Calculated properties

Compound & Symmetry & System & measured & Theory & Remark & Result \\
\hline
CoZn5O6 & P3m1 & biaxially strained by -1% in the (0001) plane & - & DFT-PBE & - & largest atomic spin magnetic moment 2.635 μB \\
FePS3 & C2/m & biaxially strained by +2.4% in the (001) plane & unstrained FePS3 (monoclinic layered, C2/m): ordered moment = 4.52 μB (single crystal, for Fe, 2 K, single-crystal neutron diffraction) & rev-vdW-DF2 & not the ground state & largest atomic spin magnetic moment 3.154 μB; strain energy per atom 9.679 meV per atom; avg. in-plane stress (+ = tension) 3.454 GPa \\